Calculated properties

NiAs-type SnCu (P6_3/mmc, #194), +2% (0001) biaxial strain, out-of-plane dimension fixed by HSE → electronic density of states near the Fermi level (within about 0.2 eV) 0.275 states/eV per atom, Fermi velocity averaged over the Fermi surface 13.24 10⁵ m/s, strain energy per atom 9.223 meV per atom, average of the two in-plane principal stresses (tension taken as positive) 3.653 GPa
Na2TeCl2Br4 (I4/m, #87) by GGA-PBEsol → mass density 3.472 g/cc, average nearest-neighbour interatomic distance 2.723 angstrom, lattice parameter along the a axis 7.496 angstrom, cell length c 9.602 angstrom, mean distance between the sodium site and the 12 closest atoms 3.660 angstrom
AgGeSb (P6_3mc, #186) by HSE → E_form 0.2 eV/atom
CaCu2GaAl (I-4m2, #119) by GGA-PBEsol → ρλ figure of merit for basal-plane transport 8.033 10⁻¹⁶ Ω m², (ρλ)_c 12.61 10⁻¹⁶ Ω m², isotropic Poisson ratio (VRH) 0.315, polycrystalline longitudinal elastic wave velocity v_l 4.952 km s⁻¹, polycrystalline transverse sound velocity 2.572 km s⁻¹, elastic-constant Debye temperature T_D 331.8 K
Al2Hf2O7 (C2/m, #12) by MACE-MPA-0 (machine-learned potential) → lowest optical phonon frequency at Γ (imaginary shown as negative) -42.75 cm⁻¹
Ti2MoNi (Cmmm, #65) by r²SCAN → volume 15 Å³ per atom
chalcopyrite AgAlS2 (I-42d, #122) by r²SCAN → volume 21 Å³ per atom; vs measured: volume = 20.80 Å³/atom (diffraction)
ZrTiV2N2 (Pm) by r²SCAN → resistivity ρ at 300 K 66 μΩ cm